Computed values

[r2SCAN+rVV10] Ag2MgGaSe4 in I-4 (remark: metallic, and in good metals electrons carry most of the heat): bulk over shear modulus = 5.84, longitudinal sound speed = 3.66 km/s, transverse sound speed = 1.37 km/s, mean sound speed = 1.55 km/s, Debye temperature = 157 K, minimum lattice thermal conductivity = 0.41 W/(m K)
[r2SCAN meta-GGA] InCo4Y4 in C2/m, monoclinic (remark: metallic, and in good metals electrons carry most of the heat): bulk over shear modulus = 2.47, longitudinal sound speed = 4.26 km/s, transverse sound speed = 2.18 km/s, mean sound speed = 2.45 km/s, Debye temperature = 266 K, minimum lattice thermal conductivity = 0.64 W/(m K)
[r2SCAN meta-GGA] Ca2CuIrO6 in P-1: bulk over shear modulus = 2.63, longitudinal sound speed = 5.44 km/s, transverse sound speed = 2.73 km/s, mean sound speed = 3.06 km/s, Debye temperature = 403 K, minimum lattice thermal conductivity = 1.2 W/(m K)
[r2SCAN+rVV10] BiZr2Se6 in C2/m (remark: metallic, and in good metals electrons carry most of the heat): bulk over shear modulus = 2.74, longitudinal sound speed = 2.98 km/s, transverse sound speed = 1.47 km/s, mean sound speed = 1.65 km/s, Debye temperature = 164 K, minimum lattice thermal conductivity = 0.37 W/(m K)
[r2SCAN meta-GGA] Al3Cr4Hf2C3 in C2/c, monoclinic (remark: metallic, and in good metals electrons carry most of the heat): bulk over shear modulus = 1.13, longitudinal sound speed = 6.61 km/s, transverse sound speed = 4.21 km/s, mean sound speed = 4.63 km/s, Debye temperature = 593 K, minimum lattice thermal conductivity = 1.6 W/(m K)
[r2SCAN meta-GGA] beta-Ag2Te in P21/c: bulk over shear modulus = 3.71, longitudinal sound speed = 3.08 km/s, transverse sound speed = 1.37 km/s, mean sound speed = 1.55 km/s, Debye temperature = 162 K, minimum lattice thermal conductivity = 0.40 W/(m K); vs experiment: mean speed of sound = 1.36 km/s (polycrystal, 98% dense, average of measured longitudinal and transverse speeds), Debye temperature = 150 K (α, monoclinic, 80 K)
[r2SCAN meta-GGA] InNb5 in Cmmm, orthorhombic (remark: metallic, and in good metals electrons carry most of the heat): bulk over shear modulus = 2.82, longitudinal sound speed = 5.25 km/s, transverse sound speed = 2.58 km/s, mean sound speed = 2.89 km/s, Debye temperature = 326 K, minimum lattice thermal conductivity = 0.83 W/(m K)
[r2SCAN meta-GGA] GaCu2Y2 in Cmmm, orthorhombic (remark: metallic, and in good metals electrons carry most of the heat): bulk over shear modulus = 2.74, longitudinal sound speed = 4.31 km/s, transverse sound speed = 2.14 km/s, mean sound speed = 2.40 km/s, Debye temperature = 264 K, minimum lattice thermal conductivity = 0.65 W/(m K)